Compound & Space group & Case & experiment & Functional & Remark & Result \\
\hline
Cu$_2$SrO$_4$ & I4$_1$/a & - & - & DFT (r2SCAN) & - & volume 12.0 Å³ per atom \\
Zr6CN5 & P4/mmm & - & - & TM & - & density of states within about 0.4 eV of the Fermi level 0.299 states/eV per atom \\
ScGaN2 & R-3m & - & - & PBEsol on HSE06 bands with spin–orbit coupling & doubtful: the k-mesh, or the interpolation on it, may be too coarse & electron mobility at 300 K (mean over directions) 259.0 cm²/(V s); electron mobility at 300 K (in the basal plane) 249.7 cm²/(V s); electron mobility at 300 K (along c) 277.5 cm²/(V s); electron mobility at 300 K (along the stress) 249.7 cm²/(V s); electron mobility at 300 K (across the stress, on average) 263.6 cm²/(V s); hole mobility at 300 K (mean over directions) 110.0 cm²/(V s) \\
Au2InAlS2Se2 & C2 & -3% biaxial strain in the (010) plane, other dimensions held & - & DFT (r2SCAN) & - & mean distance to the nearest neighbour 2.346 Å \\
AlAu$_2$ & I4/mcm & - & - & DFT (LDA) & - & volume 17.3 Å³ per atom \\
NbAlO$_4$ & Pnc2 & uniaxial [100] strain of +2.4%, laterally clamped & - & hybrid DFT (HSE06) & without LO-TO splitting & highest zone-center phonon 876 cm⁻¹ \\
TlMgRbF$_4$ & I4mm & - & - & DFT-PBEsol & - & volume 16.2 Å³ per atom \\
CdCu$_2$SiSTe$_3$ & Cm & - & - & hybrid DFT (HSE06) & - & calculated band gap 1.36 eV \\
SnS & P3m1 & - & SnS (Pnma): volume 24.31 Å³/atom (diffraction) & rev-vdW-DF2 & doubtful: it relaxed to a cell whose proportions differ from the given one's by over 8% & volume 27.2 Å³ per atom \\
MgSe & P4$_2$/mnm & +1.6% (100) biaxial strain & - & DFT-PBEsol & - & volume 26.9 Å³ per atom \\
A15 V3Si & Pm-3n & -1% uniaxial strain along [110] & unstrained V3Si (Pm-3n): volume 13.15 Å³/atom (diffraction) & DFT-PBEsol & - & volume 12.5 Å³ per atom \\
SnCu$_3$ & I4/mmm & - & - & optB88-vdW & - & density of states within about 0.2 eV of the Fermi level 0.271 states/eV per atom; mean Fermi velocity 9.269 10⁵ m/s \\
GaBP$_2$ & P-4m2 & - & - & r2SCAN+rVV10 & doubtful: it includes the strain energy of another functional's geometry & formation energy -0.27 eV per atom \\
ordered Zr$_{0.75}$Ti$_{0.25}$O$_2$ & P-43m & - & - & DFT-PBEsol & - & static dielectric constant 31.1 \\
3R-MoSe$_2$ & R3m & (0001) biaxial strain, ε$_∥$ = +2.4%, ε$_⊥$ = 0 & - & r2SCAN+D3(BJ) & - & energy relative to the unstrained cell 15.75 meV/atom; mean in-plane stress, positive in tension 5.096 GPa \\
Ag2Mg2In2TeSe5 & P1 & - & - & hybrid DFT (HSE06) & doubtful & hole mass (harmonic mean over directions) 0.814 m_e \\
AlZnPdRh & P4mm & under uniaxial strain of +1.5% in the [110] direction & - & DFT (r2SCAN) & - & lowest optical phonon at the zone centre (negative if imaginary) 117.9 cm⁻¹ \\
Ga2BP3 & Imm2 & on the lattice of Al2BP3 & - & ωB97X & - & calculated band gap 6.15 eV \\
Ga$_2$CuPd & Fm-3m & - & - & HISS & - & calculated band gap 0.00 eV \\
ordered SnS$_{0.4}$Se$_{0.4}$Te$_{0.2}$ & R3m & - & - & hybrid DFT (HSE06) & - & volume 27.6 Å³ per atom \\
Cr$_4$VTi & F-43m & - & - & revTPSS & - & density of states within about 0.2 eV of the Fermi level 0.695 states/eV per atom \\
In$_4$ScLa & P6/mmm & - & - & SevenNet-0 (machine-learned potential) & - & formation energy -0.42 eV per atom \\
ordered Mg$_{0.25}$Zn$_{0.75}$Se$_{0.75}$Te$_{0.25}$ & Amm2 & -1.5% (001) biaxial strain & - & GAM & - & calculated smallest direct gap 1.095 eV \\
SnScO$_2$ & R-3m & - & - & rSCAN & - & density of states within about 0.2 eV of the Fermi level 0.098 states/eV per atom \\